Task: estimate the DFT (PBE) result for Y2Hf4W9Re3 [P-3m1, No. 164].
Answer: density ρ 15.35 g/cc, energy above the convex hull of competing phases 20 meV per atom, cohesive energy of the solid 7.54 eV atom⁻¹ and total density of states (TDOS) at E_F 0.53 per eV per atom

Q: What does RPBE give for Ag3Pd on Ag(111) at 50 °C?
A: The minimum site-exchange energy with the second layer is -0.19 eV.

Q: What does r2SCAN+rVV10 give for a RbTa2AsS2(0001) slab [P63/mmc, No. 194]?
A: The surface energy σ is 0.50 J/m^2.

Q: What does r2SCAN+rVV10 give for rocksalt LaSb [Fm-3m, No. 225]?
A: The mean atomic volume is 34.8 Å³/atom.
As measured, it has a volume of 33.93 Å³/atom (diffraction).

Q: What does DFT (r2SCAN) give for a Pt2CuZn(110) slab [P4/mmm, No. 123]?
A: The workfunction is 4.70 eV.

Task: estimate the HSE06 with PBE spin-orbit shift and PBE potential alignment result for AlInAs2 on GaInAs2 at +0.25% strain, cation first (remark: positive if it keeps its carrier in the second material).
Answer: valence-band lineup 0.231 eV and conduction-band discontinuity ΔE_C 0.579 eV

Q: What does DFT (r2SCAN) give for 2H-CuInO2?
A: The density ρ is 6.39 g/cc, the energy above the convex hull of competing phases is 21 meV per atom and the cohesive energy of the solid is 4.32 eV atom⁻¹.

Task: estimate the DFT (r2SCAN) result for a neutral Zn vacancy in Pt3Cu2Zn [Immm] (Zn-rich).
Answer: energy of formation 2.63 eV

Task: estimate the DFT (r2SCAN) result for LaRh4B4 [P42/n].
Answer: E_form -0.65 eV atom⁻¹

Q: What does DFT (r2SCAN) give for BaCu2O2 [I41/amd]?
A: The density ρ is 5.98 g/cc, the energy above the convex hull of competing phases is -4 meV per atom and the cohesive energy of the solid is 4.60 eV atom⁻¹.

Task: estimate the DFT (r2SCAN) result for Li2PdO2 [Immm, No. 71].
Answer: E_form -1.50 eV atom⁻¹

Task: estimate the hybrid DFT (HSE06) result for BaCaSn [Pnma, No. 62].
Answer: calculated smallest direct gap 0.69 eV